First-principles data

Mn2SeTe (space group P-4m2), on the lattice of Zn2SeTe; DFT-PBE; mean carrier speed at the Fermi energy: 2.413 10⁵ m/s; spin polarization near the Fermi level: -35.89 %; maximum spin magnetic moment on a single atom: 4.145 μ_B
simple cubic antimony, at p = 1 GPa; DFT-PBE; mean carrier speed at the Fermi energy: 15.96 10⁵ m/s; G_VRH: 23.21 GPa; aggregate Young's modulus Y (VRH): 61.81 GPa; C11: 150.4 GPa; C12: 16.59 GPa; C44: 9.24 GPa [measured: Sb (A7, R-3m) at ambient pressure: shear modulus = 19.6 GPa; Sb (rhombohedral, R-3m) at ambient pressure: Young's modulus = 78 GPa]
AgAuPt2 (space group P2/m, #10), +3.6% [010]/[001] shear strain; DFT (LDA) (remark: doubtful); mean carrier speed at the Fermi energy: 6.447 10⁵ m/s
CuRu3 (space group R-3m), on the lattice of CuAl3; rSCAN (remark: doubtful); mean carrier speed at the Fermi energy: 4.316 10⁵ m/s
hafnium nitride (space group P63/mmc, #194); PW91 (remark: doubtful); mean carrier speed at the Fermi energy: 4.998 10⁵ m/s
InScSiS (space group P3m1, #156); r2SCAN+rVV10; mean carrier speed at the Fermi energy: 2.607 10⁵ m/s
Au (space group Im-3m); SCAN; mean carrier speed at the Fermi energy: 14.64 10⁵ m/s; C11: 165.1 GPa; C12: 170.2 GPa; C44: 58.68 GPa
4H hexagonal silver, input structure in space group P63/mmc; WC (remark: doubtful); mean carrier speed at the Fermi energy: 13.53 10⁵ m/s
AgZn (space group R-3m); WC (remark: doubtful); mean carrier speed at the Fermi energy: 11.96 10⁵ m/s
Mg3Sn (space group Pm-3m); DFT-PBEsol (remark: doubtful); mean carrier speed at the Fermi energy: 11.26 10⁵ m/s
L11 CuNi (space group R-3m, #166), -2.4% (0001) biaxial strain; DFT-PBEsol; mean carrier speed at the Fermi energy: 3.769 10⁵ m/s; strain energy: 18.90 meV/atom; mean in-plane stress σ∥ (positive = tensile): -11.27 GPa
PdPtNi2 (space group Pmmm, #47); DFT-PBEsol (remark: doubtful); mean carrier speed at the Fermi energy: 2.387 10⁵ m/s
CdIn2 (space group I4/mmm, #139); DFT-PBEsol (remark: doubtful); mean carrier speed at the Fermi energy: 12.70 10⁵ m/s
MnTe (space group P63/mmc), at 6 GPa; DFT-r2SCAN; mean carrier speed at the Fermi energy: 3.909 10⁵ m/s; maximum spin magnetic moment on a single atom: 3.747 μ_B [measured: MnTe (P63/mmc): ordered moment = 4.62 μB (for Mn, at 2 K, by neutron diffraction, on a single crystal)]
MoAlN2 (space group P4/mmm), on the lattice of MoVN2; PBEsol+SOC; mean carrier speed at the Fermi energy: 5.503 10⁵ m/s
hcp Ir (space group P63/mmc), at 10 GPa; WC (remark: doubtful); mean carrier speed at the Fermi energy: 5.480 10⁵ m/s
L1₂-ordered Pt3Ag; r2SCAN+rVV10 (remark: doubtful); mean carrier speed at the Fermi energy: 4.160 10⁵ m/s
GaInNSb (space group R3m, #160); DFT-PBEsol (remark: doubtful); mean carrier speed at the Fermi energy: 4.107 10⁵ m/s
In3Ga (space group Cmmm); DFT-r2SCAN (remark: doubtful); mean carrier speed at the Fermi energy: 11.16 10⁵ m/s
titanium digermanide (space group P6/mmm, #191); DFT-r2SCAN; mean carrier speed at the Fermi energy: 5.667 10⁵ m/s; total energy with respect to the Immm structure: 192.9 meV/atom
NiAs-type scandium monotelluride, +3% (0001) biaxial strain, out-of-plane dimension fixed; AM05 (remark: doubtful); mean carrier speed at the Fermi energy: 3.275 10⁵ m/s
Ti2PtAu (space group P4/mmm); SCAN (remark: doubtful); mean carrier speed at the Fermi energy: 3.366 10⁵ m/s
silver gallium oxide (space group P4/mmm, #123); optB86b-vdW; mean carrier speed at the Fermi energy: 1.997 10⁵ m/s
InSn (space group P63/mmc), +1% biaxial strain in the (11-20) plane; PBE+D3 (remark: doubtful); mean carrier speed at the Fermi energy: 10.93 10⁵ m/s
MoTiN2 (space group P-3m1, #164); DFT (LDA); mean carrier speed at the Fermi energy: 3.726 10⁵ m/s
SnPdAgAu (space group P3m1, #156); DFT-PBEsol (remark: doubtful); mean carrier speed at the Fermi energy: 7.080 10⁵ m/s
AuPd (space group R-3m, #166); AM05; mean carrier speed at the Fermi energy: 5.215 10⁵ m/s
Ag3Sb (space group Pmm2), +2% biaxial strain in the (100) plane, other dimensions held; DFT-r2SCAN (remark: doubtful); mean carrier speed at the Fermi energy: 8.138 10⁵ m/s; strain energy: 8.056 meV/atom
niobium phosphide (space group P63mc, #186); DFT-PBE; mean carrier speed at the Fermi energy: 2.554 10⁵ m/s
hcp rhenium; DFT-PBEsol; mean carrier speed at the Fermi energy: 5.544 10⁵ m/s
NbWMo (space group P3m1), -1% biaxial strain in the (0001) plane; DFT-PBEsol; mean carrier speed at the Fermi energy: 7.760 10⁵ m/s; strain energy: 3.981 meV/atom; mean in-plane stress σ∥ (positive = tensile): -3.746 GPa
bismuth monoselenide (space group P63mc, #186); DFT (LDA) (remark: doubtful); mean carrier speed at the Fermi energy: 4.539 10⁵ m/s